Simulation summary

Crystal & Symmetry & Functional & Calculated band gap [eV] & observed \\
\hline
NaBiS₂ (sodium bismuth sulfide) & C2/m & PBEsol & 1.36 & NaBiS2 (alloy, Fm-3m): band gap = 1.4 eV (nanostructure, optical absorption) \\